formula; space group; case; functional; remark; result; experiment
alpha-cristobalite SiO₂; -; -; PBEsol; without LO-TO splitting; highest optical phonon frequency at Γ 1184 1/cm; highest zone-centre phonon = 1196 cm⁻¹ (powder, infrared spectroscopy)
beta-Ag₂CdI₄; No. 121; -; r2SCAN; -; formation enthalpy -0.63 eV atom⁻¹; -
tetragonal Nb₄N₅; No. 87; +0.75% uniaxial strain along [100]; r2SCAN+SOC; -; average DOS within approximately ±0.2 eV of the Fermi level 0.209 states/eV per atom; -
rhombohedral In₃Al₄P₇; No. 160; -; HISS; -; calculated direct gap E_g,dir 3.049 eV; -